Simulation summary

According to DFT-r2SCAN, TlScCl2F4 (space group C2/m) (remark: doubtful: two programs disagree under PBEsol) has a unit cell dimension a of 10.03 Å and a lattice constant c of 5.098 Å. According to DFT-r2SCAN, SrMg2In (space group F-43m) has a unit cell dimension a of 7.575 Å, a mass density of 3.837 g/cc and an average nearest-neighbor distance of 3.280 Å. According to DFT-r2SCAN, Cs3Ag3Sb2 (space group R-3m) has a unit cell dimension a of 6.711 Å, a lattice constant c of 23.23 Å, a mass density of 5.311 g/cc and an average nearest-neighbor distance of 3.190 Å. At the DFT-r2SCAN level, Ba3In2O6 (space group I4/mmm) (+1% equibiaxial strain in (110)) shows a unit cell dimension a of 4.211 Å, a lattice constant c of 21.87 Å, a mass density of 6.316 g/cc, an average nearest-neighbor distance of 2.265 Å, a shortest In–X distance (X in the first shell) of 2.087 Å and a maximum first-shell In–neighbour separation r_max of 2.144 Å. Experiment gives unstrained Ba3In2O6 (I4/mmm) a = 4.192, c = 21.689 Å (diffraction). According to DFT-r2SCAN, MgZnSeTe (space group R3m) (+0.8% equibiaxial strain in (0001)) has a unit cell dimension a of 4.309 Å, a lattice constant c of 20.78 Å, a mass density of 4.415 g/cc, an average nearest-neighbor distance of 2.546 Å, a shortest Mg–X distance (X in the first shell) of 2.596 Å and a maximum first-shell Mg–neighbour separation r_max of 2.813 Å. According to DFT-PBEsol, Sr2TiGeO6 (space group Fm-3m) has a unit cell dimension a of 7.688 Å, a mass density of 5.726 g/cc and an average nearest-neighbor distance of 2.066 Å. According to DFT-r2SCAN, pyrochlore scandium disilicate has a unit cell dimension a of 9.286 Å, a mass density of 4.281 g/cc, an average nearest-neighbor distance of 1.842 Å, a shortest O–X distance (X in the first shell) of 1.779 Å and a maximum first-shell O–neighbour separation r_max of 2.011 Å. As measured, it has a = 9.287 Å (powder, X-ray diffraction) and a density of 4.28 g/cm³ (pyrochlore). According to DFT-r2SCAN, 15R-ZnS (space group R3m) has a unit cell dimension a of 3.807 Å, a lattice constant c of 46.80 Å, a mass density of 4.131 g/cc, an average nearest-neighbor distance of 2.334 Å, a shortest S–X distance (X in the first shell) of 2.332 Å and a maximum first-shell S–neighbour separation r_max of 2.338 Å. Experiment gives it a = 3.822, c = 46.79 Å (SiC-type polytype, c = 46.79 A). Experiment gives ZnS (hexagonal, P63mc) a density of 3980 kg/m³, or 3.98 g/cm³ (298 K). According to DFT-PBEsol, AuAsO2 (space group P2_1/m) (+0.8% equibiaxial strain in (001)) has a unit cell dimension a of 6.167 Å, a b lattice parameter of 3.085 Å, a lattice constant c of 6.628 Å, a mass density of 8.659 g/cc, an average nearest-neighbor distance of 1.920 Å and a shortest Au–X distance (X in the first shell) of 2.043 Å. According to DFT-r2SCAN, BaS3 (space group Aea2) (+1.2% uniaxial strain along [010]) has a unit cell dimension a of 7.004 Å, a b lattice parameter of 8.733 Å, a lattice constant c of 7.492 Å, a mass density of 3.384 g/cc, an average nearest-neighbor distance of 2.343 Å and a shortest Ba–X distance (X in the first shell) of 3.137 Å. Experiment gives unstrained BaS3 (P-421m) a density of 3.94 g/cm³. At the DFT-r2SCAN level, Ba3As2P4N8O6 (space group P-1) (uniaxial [001] strain of +1.2%) shows a unit cell dimension a of 6.384 Å, a b lattice parameter of 7.494 Å, a lattice constant c of 7.618 Å, a mass density of 4.674 g/cc, an average nearest-neighbor distance of 1.755 Å and a shortest Ba–X distance (X in the first shell) of 2.750 Å. At the DFT-r2SCAN level, Pb4O2SBr2 (space group C2/m) shows a unit cell dimension a of 15.88 Å, a b lattice parameter of 4.035 Å, a lattice constant c of 7.705 Å, a mass density of 7.452 g/cc, an average nearest-neighbor distance of 2.546 Å and an interaxial angle β in the conventional cell of 108.2 °. According to DFT-HSE06, CuAlS2 (space group R-3m) has a unit cell dimension a of 3.543 Å, a lattice constant c of 20.57 Å, a mass density of 3.445 g/cc, an average nearest-neighbor distance of 2.217 Å and a mean Al–neighbor distance (6 nearest neighbors) of 2.411 Å. When CuAlS2 (chalcopyrite, I-42d) is measured, the density is 3.47 g/cm³. According to DFT-PBEsol, La2Cl3I3 (space group P-6) has a unit cell dimension a of 7.997 Å, a lattice constant c of 4.448 Å, a mass density of 5.155 g/cc and an average nearest-neighbor distance of 3.072 Å. According to rVV10, CrSeTe (space group P3m1) has a unit cell dimension a of 3.669 Å, a lattice constant c of 6.138 Å, a mass density of 5.999 g/cc and an average nearest-neighbor distance of 2.581 Å. According to DFT-r2SCAN, GaAlN2 (space group P4/mmm) has a unit cell dimension a of 2.924 Å, a lattice constant c of 4.140 Å, a mass density of 5.851 g/cc, an average nearest-neighbor distance of 2.068 Å, a shortest Ga–X distance (X in the first shell) of 2.068 Å and a maximum first-shell Ga–neighbour separation r_max of 2.070 Å.